Calculated properties

Within GGA-PBEsol, hexagonal HfTaNb<sub>2</sub>C<sub>4</sub> [P-6m2] (uniaxial [0001] strain of -2.25%) is found to have a theoretical band gap of 0.00 eV.
Within HSE, monoclinic nickel thiophosphate [C2/m] (+1% equibiaxial strain in (001)) is found to have a theoretical band gap of 2.65 eV. In experiments on unstrained NiPS3 (monoclinic layered, C2/m), the band gap is 1.8 eV (single crystal, spectroscopic ellipsometry).
Th2S3-type titanium sesquioxide (+3% equibiaxial strain in (001), other strain components zero) was studied in GFN1-xTB (tight binding), where its theoretical band gap equals 0.00 eV. When unstrained Ti2O3 (corundum, R-3c) is measured, the band gap is 0.1 eV (approximate, low-temperature insulating phase).
rhombohedral HfZr<sub>3</sub>C<sub>3</sub>N [R3m] (+2.4% equibiaxial strain in (0001)) was studied in rev-vdW-DF2, where its theoretical band gap equals 0.00 eV.